Q: What does DFT (r2SCAN) give for the Gd-Ni-Cd compound GdNi2Cd (space group Pmma)?
A: The cell volume per atom is 17.6 Å3/atom.

Task: estimate the r2SCAN+rVV10 result for the copper mercury oxide Cu2HgO4 (space group I41/a).
Answer: cell volume per atom 10.9 Å3/atom

Task: estimate the DFT (r2SCAN) result for the Sc-Fe-In compound Sc6Fe2In (space group Immm).
Answer: cell volume per atom 21.0 Å3/atom

Q: What does rev-vdW-DF2 give for the yttrium telluride YTe3 (space group Cmcm)?
A: The cell volume per atom is 29.9 Å3/atom.

Q: What does DFT (r2SCAN) give for MnRuSn4 (space group I422)?
A: The cell volume per atom is 20.0 Å3/atom.

Q: What does DFT (r2SCAN) give for the calcium palladium phosphide CaPd4P3 (space group Pnma)?
A: The cell volume per atom is 17.2 Å3/atom.

Task: estimate the DFT (r2SCAN) result for Bi2MgO6 (space group P42/mnm) (no spin).
Answer: cell volume per atom 12.7 Å3/atom

When BaYFe2O5 (Pmma) is measured, the volume is 12.89 Å³/atom (diffraction).
Task: estimate the hybrid DFT (HSE06) result for the barium yttrium iron oxide BaYFe2O5 (space group Pmma).
Answer: cell volume per atom 12.9 Å3/atom

Experimentally, InSb (F-43m) has a volume of 34.12 Å³/atom (diffraction).
Q: What does DFT (r2SCAN) give for wurtzite InSb (space group P63mc)?
A: The cell volume per atom is 35.2 Å3/atom.

Task: estimate the DFT (r2SCAN) result for the Dy-Pd-Pb compound DyPdPb (space group P-62m).
Answer: cell volume per atom 22.4 Å3/atom

Q: What does r2SCAN+rVV10 give for the sodium scandium selenide NaScSe2 (space group R-3m)?
A: The cell volume per atom is 22.6 Å3/atom.

Task: estimate the DFT (r2SCAN) result for the lanthanum platinum boride LaPt4B (space group P6/mmm).
Answer: cell volume per atom 16.7 Å3/atom

Task: estimate the r2SCAN+rVV10 result for HgGeS (space group Pmmn).
Answer: cell volume per atom 23.8 Å3/atom

Task: estimate the DFT (r2SCAN) result for KNi3Ge2 (space group P63/mmc).
Answer: cell volume per atom 17.8 Å3/atom

Task: estimate the DFT (r2SCAN) result for the Ru-Sn compound Ru2Sn (space group Pnma).
Answer: cell volume per atom 15.7 Å3/atom

Experimentally, SrGd2O4 (Pnma) has a volume of 15.12 Å³/atom (diffraction).
Q: What does DFT (r2SCAN) give for the strontium gadolinium oxide SrGd2O4 (space group Pnma)?
A: The cell volume per atom is 15.1 Å3/atom.